compound & space group & case & theory & remark & result & lab value \\
\hline
intermetallic SrAlGa$_4$ & No. 191 & - & PET-OMAD-S (machine-learned potential) & - & bulk modulus 49 GPa & - \\
mercury silver iodide (HgAg$_2$I$_4$) & No. 121 & - & vdW-DF3-opt2 & - & volume 36.4 Å³ per atom & HgAg2I4 (I-4): volume 36.01 Å³/atom (diffraction) \\
intermetallic Ru$_2$Cu & No. 187 & - & r²SCAN & - & magnetic moment 0.17 μB per atom & - \\
intermetallic La$_4$Hg$_3$Ga & No. 166 & - & GGA-PBEsol & - & volume 27.7 Å³ per atom & - \\
Bi1 O1 Rb1 Te1 & No. 160 & - & r²SCAN & doubtful: differences from other cells or methods may come from unequal k-meshes, smearings or other settings & mean electronic relative permittivity 8.753 & - \\
As2 Bi4 S1 Se3 & No. 8 & - & MACE-MPA-0 (machine-learned potential) & without LO-TO splitting & highest zone-center phonon 249 cm⁻¹ & - \\
yttrium indium gallium nitride (Y$_4$InGaN$_6$) & No. 10 & - & TPSSh & - & calculated band gap 1.78 eV & - \\
rubidium cesium scandium sulfide (RbCsSc$_2$S$_4$) & No. 187 & - & GGA-PBEsol & - & elastic Debye temperature 330.2 K & - \\
As1 Hf1 P2 Ta2 & No. 38 & - & r²SCAN & - & formation energy -0.94 eV per atom & - \\
IrRhIn2 & Pmmm & - & HSE06 & doubtful: it includes the strain energy of another functional's geometry & formation energy -0.44 eV per atom & - \\
Cs2RbTlPd2S4 & Cm & +1.12% shear strain between [001] and [010] & r²SCAN & - & lowest optical phonon at the zone centre (negative if imaginary) 34.10 cm⁻¹; mean electronic relative permittivity 6.228; long-wavelength refractive index (mean over directions) 2.495 & - \\
C3 Ge1 Si5 Sn3 & No. 8 & (001) plane strained biaxially by -3% & HISS+SOC & - & calculated band gap 0.43 eV & - \\
V4Ir & C2/m & - & AM05 & doubtful: it includes the strain energy of another functional's geometry & formation energy -0.31 eV per atom & - \\
intermetallic Hf$_5$Cr & No. 65 & - & HSE12s & - & density of states within about 0.2 eV of the Fermi level 0.782 states/eV per atom & - \\
lanthanum lutetium sulfide (La$_3$LuS$_6$) & No. 156 & - & SCAN0 & - & volume 25.5 Å³ per atom & - \\
L12 TiAl3 & Pm-3m & - & r²SCAN & - & volume 15.5 Å³ per atom & - \\
1T-MoTe$_2$ & - & - & PBEsol+DMFT & - & largest lasting moment of a d shell in the paramagnet 0.209 μB; largest instantaneous moment of a d shell 1.871 μB; mass enhancement of the quasiparticles 1.199 & - \\
calcium cobalt silver germanide (CaCoAgGe$_2$) & No. 22 & - & LDA & - & magnetic moment 0.14 μB per atom & - \\
yttrium iron phosphide (YFe$_2$P$_2$) & No. 139 & - & GGA-PBEsol & - & formation energy -1.15 eV per atom & - \\
intermetallic Pt$_2$CdGa & No. 123 & - & r²SCAN & - & formation energy -0.53 eV per atom & - \\
intermetallic WAg$_2$ & No. 71 & - & GGA-PBEsol & without LO-TO splitting & highest zone-center phonon 170 cm⁻¹ & - \\
intermetallic WPtCu & No. 129 & - & MACE-MPA-0 (machine-learned potential) & - & volume 14.7 Å³ per atom & - \\
intermetallic TiCu$_2$Al & No. 225 & (001) plane strained biaxially by +0.8% & r²SCAN & - & density of states within about 0.2 eV of the Fermi level 0.400 states/eV per atom; mean Fermi velocity 5.279 10⁵ m/s; energy relative to the unstrained cell 0.547 meV/atom; mean in-plane stress, positive in tension 1.030 GPa & - \\
Al2BP2As & P3m1 & -0.5% biaxial strain in the (10-10) plane & r²SCAN & - & energy relative to the unstrained cell 0.655 meV/atom; mean in-plane stress, positive in tension -1.119 GPa & - \\
Mg1 O1 S5 V2 & No. 8 & - & PET-OMAD-S (machine-learned potential) & - & volume 18.8 Å³ per atom & - \\
intermetallic Pd$_2$ZnAl & No. 225 & - & r²SCAN & - & density of states within about 0.4 eV of the Fermi level 0.353 states/eV per atom; highest zone-centre vibration of the computed cell 288.2 cm⁻¹ & - \\
Hg3 K3 Rb3 Se1 Te2 & No. 44 & under an applied pressure of 2 GPa & HSE06 & - & calculated band gap 2.54 eV & - \\
intermetallic LaHf$_2$Zn$_3$In$_6$ & No. 12 & - & GGA-PBEsol & - & density of states within about 0.4 eV of the Fermi level 0.360 states/eV per atom; shear modulus (Hill average) 46.50 GPa; Young's modulus (Hill average) 117.3 GPa; highest zone-centre vibration of the computed cell 207.9 cm⁻¹; Poisson's ratio (Hill average) 0.261; longitudinal speed of sound in a polycrystal 3.957 km/s & - \\
Be2 Se1 Te1 & No. 122 & - & r2SCAN+D3(BJ) & - & formation energy -0.66 eV per atom & - \\
intermetallic Ir$_2$PtCuAl$_4$ & No. 21 & - & HSE06 & - & density of states within about 0.2 eV of the Fermi level 0.244 states/eV per atom; shear modulus (Hill average) 99.48 GPa; Young's modulus (Hill average) 256.6 GPa; Poisson's ratio (Hill average) 0.290; longitudinal speed of sound in a polycrystal 5.438 km/s; transverse speed of sound in a polycrystal 2.958 km/s & - \\
yttrium aluminum tin carbide (Y$_6$AlSnC$_2$) & No. 225 & - & WC & - & density of states within about 0.2 eV of the Fermi level 0.301 states/eV per atom & - \\
SrMgCu2Si2 & P-3m1 & - & GGA-PBEsol & - & phonon-limited resistivity at 300 K 16.4 μΩ cm & - \\